crystal; symmetry; case; functional; remark; net magnetic moment [μB per atom]; experiment
Nb4Mn4Ru4Al3Ga; P-43m; -; vdW-DF-cx; -; 0.22; -
BaCoO2; Cmme; -0.75% biaxial strain in the (010) plane; hybrid DFT (HSE06); -; 0.00; -
CoPt2Al2; Imm2; on the lattice of CoAg2Al2; DFT (r2SCAN); -; 0.32; -
MnCoPd2Ni2; P2/m; +1.5% uniaxial strain along [010]; hybrid DFT (HSE06); -; 1.52; -
Co5PdPt2; R3m; on the lattice of Co5PdNi2; DFT (r2SCAN); -; 1.25; -
Y3TiO; Pm-3m; on the lattice of Y3ZrO; r²SCAN+SOC; -; 0.61; -
GdNi2P2; I4/mmm; -; hybrid DFT (HSE06); doubtful: the run may have ended in a false, metastable or unconverged electronic or spin state; 1.39; -
ErTi2Ga4; I4/mmm; -; DFT (PBEsol); -; 0.37; saturation moment per atom = 1.286 μB (magnetisation)
CrPSiO; Pmc21; spins parallel; DFT (r2SCAN); -; 1.11; -
Mg2MnIBr5; Cm; spins ferromagnetic; DFT-LDA; -; 0.56; -
Ti2Cu3; P4/nmm; +2.4% biaxial strain in the (001) plane; HLE17; -; 0.17; -
Co; Fm-3m; -2% uniaxial strain along [001]; WC; -; 1.62; unstrained Co (β, Fm-3m): saturation moment per atom = 1.751 μB
Co2Au2InSb; P-6m2; -; rMGGAC; -; 0.29; -
VCoFe6Pt2Ni6; Cm; -; DFT (r2SCAN); doubtful; 1.33; -
TiMnCo4Pb2; P4/nmm; -; DFT (PBEsol); -; 0.88; -
Ti2Fe2Ir2SnAl; P-4m2; -3% uniaxial strain along [110]; WC; -; 0.12; -
Fe5Pb; Cmmm; -; SCAN+rVV10; -; 2.30; -
Mn3B4; Immm; at 16 GPa; v2-sregTM; -; 0.81; -
Co5Fe; Cmmm; on the lattice of Cu5Fe; BLYP; -; 1.80; -
CeIrSn3; I4mm; on the lattice of CeIrGe3; HISS; -; 0.20; -
Ti2Fe7; Fmmm; -; DFT-LDA; -; 1.05; -
Mg4NiSTe4; I-4; -; rVV10+SOC; -; 0.20; -
VHfS4; I-4; spins alternating (101) planes; DFT (r2SCAN); -; 0.00; -
Zr2TiVS8; P-3m1; at 2 GPa; r²SCAN+D3(BJ); -; 0.08; -
Ti3RuCoCu; I4/mmm; -; TASK; -; 0.04; -
GdPdAl; Pnma; -; DFT (PBEsol); -; 2.38; -
CoSb2O6; P-31m; -; DFT-LDA; -; 0.33; -
Mn2Ir2Co2GaSi; P-4m2; -; DFT (r2SCAN); -; 1.14; -
CrAu3; P63/mmc; spins up-up-down-down; DFT (r2SCAN); -; 0.00; -
UNiSb2; P4/nmm; -; MS0; not the ground state; 0.46; -
BaYMn4P4; P4/mmm; -; hybrid DFT (HSE06); -; 1.72; -
Np2Rh2Al; P4/mbm; -; PBEsol+SOC; -; 1.11; -